Calculated properties

Crystal; Symmetry; Case; lab value; Theory; Remark; Result
Sr₃Ru₂O₇; I4/mmm, no. 139; uniaxial strain ∥ [100]: +1%; -; MACE-MPA-0 (machine-learned potential); -; "elastic strain energy 0.470 meV atom⁻¹; stress along the uniaxial loading direction (positive for tension) 1.101 GPa"
Hg2CuTi-type Mn₂CoGe; -; uniaxial strain ∥ [001]: +0.5%; -; PBEsol; doubtful; cell volume per atom 11.3 Å³ per atom
Cs₅AgTe₃; P6̄2m, no. 189; -; -; PBEsol; -; "directionally averaged hole effective mass (harmonic mean) 1.649 m_e; C11 18.34 GPa; C12 15.20 GPa; C13 -0.37 GPa; C33 14.38 GPa"
orthorhombic SnSe; Pnma, no. 62; -; -; MACE-MPA-0 (machine-learned potential); doubtful: it includes the strain energy of another functional's geometry; ΔE (vs. Cmcm phase) -9.54 meV atom⁻¹
NbTi; Pm3̄m, no. 221; -; -; SCAN; -; cell volume per atom 17.3 Å³ per atom
ScIn₂GaN₄; P3m1, no. 156; 5 GPa; -; HSE06; -; calculated E_g 1.97 eV
NdLaCl₄; -; two-dimensional structure; -; HSEsol; -; calculated E_g 0.00 eV
tetragonal Bi₂Pd; -; uniaxially strained by -3.6% along [110], zero transverse strain; -; PBE+D3(BJ); -; "DOS near E_F (about ±0.2 eV) 0.386 states/eV per atom; ⟨v_F⟩ 9.351 10⁵ m/s; elastic strain energy 10.57 meV atom⁻¹; stress along the uniaxial loading direction (positive for tension) -3.983 GPa"
ZrWTe8; P422; +2.4% biaxial strain in the (001) plane; -; PBEsol; -; cell volume per atom 29.8 Å³ per atom
CaLaFeTiO₆; F4̄3m, no. 216; -; -; SCAN; doubtful: the run may have ended in a false, metastable or unconverged electronic or spin state; calculated E_g 0.00 eV
ZrMoP2; Imm2; +0.5% uniaxial strain along [001]; -; PBE+rVV10L; -; cell volume per atom 16.4 Å³ per atom
HgZnS₂; P3m1, no. 156; -; -; LDA; -; cell volume per atom 21.6 Å³ per atom
BaSrHfTiO6; F-43m; -; -; revPBE; doubtful; directionally averaged hole effective mass (harmonic mean) 1.271 m_e
TaWRh₆; P4/mmm, no. 123; -; -; vdW-DF-cx; -; formation enthalpy -0.43 eV per atom
Mg3CuCl8; -; sheet, +0.8% biaxial strain in its plane; -; PBEsol; -; work function φ 7.11 eV
GaAl₂N₃; P6₃mc, no. 186; -; -; AM05; -; electron band mass 0.26 m_e
GaAl₃Sb₄; P4̄m2, no. 115; 4 GPa; -; PET-MAD-S 1.6 (machine-learned potential); -; cell volume per atom 27.4 Å³ per atom
rock-salt TiC; Fm3̄m, no. 225; -; -; PBEsol; -; "DOS near E_F (about ±0.2 eV) 0.150 states/eV per atom; free-carrier plasma energy averaged over all directions 3.585 eV; directionally averaged resistivity–mean free path product 23.60 10⁻¹⁶ Ω m²; ⟨v_F⟩ 5.643 10⁵ m/s"
4H-ZnS; -; -; ZnS (phase not stated): static permittivity 8.32; PBE; -; static dielectric constant 9.3
CdZnSe2; P-4m2; -; -; r2SCAN; -; "G_H 21.16 GPa; Young's modulus (Voigt–Reuss–Hill average) 56.64 GPa; ΔE (vs. R3m phase) -12.92 meV atom⁻¹; Hill-averaged Poisson ratio 0.338; longitudinal sound speed in the polycrystalline material 3.979 km/s"
Al₂PSb; R3m, no. 160; -0.8% equibiaxial strain in (0001); -; PET-MAD-S 1.6 (machine-learned potential); -; cell volume per atom 24.5 Å³ per atom
Sc5PtSb3; P63/mcm; -1.5% biaxial strain in the (0001) plane; -; PBE; -; cell volume per atom 21.8 Å³ per atom
La₂Cl₃I₃; Amm2, no. 38; uniaxially strained by +1.5% along [100], zero transverse strain; -; PBE+D3(BJ); -; calculated min. direct gap 1.934 eV
Ti₄SSeTe₆; P3m1, no. 156; -; -; rev-vdW-DF2; doubtful; DOS near E_F (about ±0.4 eV) 0.635 states/eV per atom
Bi₂FeAlO₆; P4/mmm, no. 123; -; -; r2SCAN; -; magnetization M 0.24 μ_B/atom
CoPdNiSi6; Imm2; -; -; MACE-MPA-0 (machine-learned potential); -; cell volume per atom 14.1 Å³ per atom
Mg₂PtZn; P4/mmm, no. 123; lattice fixed to that of Li₂PtZn; -; PBE; doubtful; ⟨v_F⟩ 9.114 10⁵ m/s
Zn2SSe; P3m1; -; -; PBE+D3(BJ); -; cell volume per atom 21.0 Å³ per atom
ZrGeO₄; Cmmm, no. 65; -; ZrGeO4 (I41/a): highest zone-centre phonon 802 cm⁻¹ (powder, Raman spectroscopy); PBE; without LO-TO splitting; maximum zone-center phonon frequency (no LO-TO splitting) 756 1/cm
ScTaMo4; F-43m; -; -; PET-OMat-S (machine-learned potential); without LO-TO splitting; maximum zone-center phonon frequency (no LO-TO splitting) 351 1/cm
antiperovskite Ca₃PbO; Pm3̄m, no. 221; -; volume 22.77 Å³/atom (diffraction); vdW-DF-cx; -; cell volume per atom 22.3 Å³ per atom
ZrTiN₂; P4/mmm, no. 123; -; -; LDA; -; "DOS near E_F (about ±0.2 eV) 0.401 states/eV per atom; ΔE (vs. P3m1 phase) 37.83 meV atom⁻¹"